Computed values

| formula | space group | system | measured | method | theoretical smallest direct gap [eV] |
|---|---|---|---|---|---|
| ZnO | F-43m | +2% (001) biaxial strain, out-of-plane dimension fixed | unstrained ZnO (zinc blende, F-43m): band gap = 3.27 eV | PBE0@PBE | 3.047 |
| AlScN<sub>2</sub> | P3m1 | under biaxial strain of -1.5% in the (0001) plane | - | LAK | 3.494 |
| SnSi<sub>3</sub> | Fmm2 | under biaxial strain of -0.5% in the (001) plane | - | r2SCAN0 | 1.667 |
| zinc-blende InP | F-43m | - | band gap = 1.3 eV (sphalerite) | PBE0@PBE | 1.985 |
| NaNCO | R3m | under biaxial strain of +2.4% in the (0001) plane | - | DFT (r2SCAN) | 5.143 |
| 2H-MoSSe | - | under biaxial strain of +1% in the (0001) plane | - | HSE06@PBE | 1.915 |
| rhombohedral NaN<sub>3</sub> | - | under biaxial strain of -1.6% in the (0001) plane | - | r2SCAN+rVV10 | 4.750 |
| GaIn<sub>2</sub>N<sub>3</sub> | P-3m1 | fixed In<sub>2</sub>AlN<sub>3</sub> cell | - | hybrid DFT (HSE06) | 2.083 |
| GaBAs<sub>2</sub> | P-4m2 | under biaxial strain of +1% in the (001) plane | - | PBEsol0 | 1.922 |
| antifluorite Na<sub>2</sub>Se | - | -3% [001] uniaxial strain | - | HSE06+D3(BJ) | 3.028 |
| antifluorite Rb2S | Fm-3m | +2.4% biaxial strain in the (110) plane, other dimensions held | - | rev-vdW-DF2 | 2.113 |
| zinc-blende CdTe | F-43m | +2.4% biaxial strain in the (001) plane | unstrained CdTe (F-43m): band gap = 1.51 eV (single crystal, 300 K, optical absorption) | DFT (PBE) | 0.418 |